{"formula": "RuNi3Ge4", "sg": "Pm", "case": "+3.6% uniaxial strain along [001], other dimensions held", "xc": "PBE", "N(E) within ~0.2 eV of EF [states/eV per atom]": 0.300}
{"formula": "Mo3ReS8", "sg": "Pmm2", "case": "+0.5% uniaxial strain along [010]", "xc": "PBE+D3(BJ)", "unit-cell parameter a [Å]": 3.134, "length of lattice vector b [Å]": 12.10, "lattice parameter c [Å]": 5.450, "density [g/cc]": 5.868, "mean nearest-neighbour (NN) spacing [Å]": 2.393, "smallest first-neighbour distance of molybdenum [Å]": 2.398}
{"formula": "manganese chromite", "sg": "I41md", "case": "+1.5% biaxial strain in the (100) plane", "measured": "unstrained MnCr2O4 (Fd-3m): band gap = 2.5 eV (single crystal, 10 K, optical conductivity onset from reflectivity)", "xc": "HSEsol", "calculated Eg (direct) [eV]": 3.833, "maximum local spin moment [μB]": 4.467}
{"formula": "Rb2Ni3S4", "sg": "Fmmm", "xc": "PBEsol", "calculated VBM–CBM gap [eV]": 0.70}
{"formula": "In3GaP4", "sg": "Amm2", "xc": "PBEsol", "V/N [Å³/atom]": 24.0}
{"formula": "BaZrO2I2", "sg": "P4mm", "xc": "SevenNet-0+D3(BJ) (machine-learned potential)", "lowest optical phonon frequency at Γ (imaginary shown as negative) [cm⁻¹]": 43.63}
{"formula": "ScAlN2", "sg": "P4/mmm", "xc": "PW91", "calculated Eg (direct) [eV]": 0.712}
{"formula": "hexagonal-diamond Ge", "sg": "P63/mmc", "case": "+3.6% biaxial strain in the (0001) plane, other dimensions held", "xc": "PBEsol", "mean nearest-neighbour (NN) spacing [Å]": 2.503, "smallest first-neighbour distance of germanium [Å]": 2.503, "longest Ge–X distance (X = first-shell neighbor) [Å]": 2.526}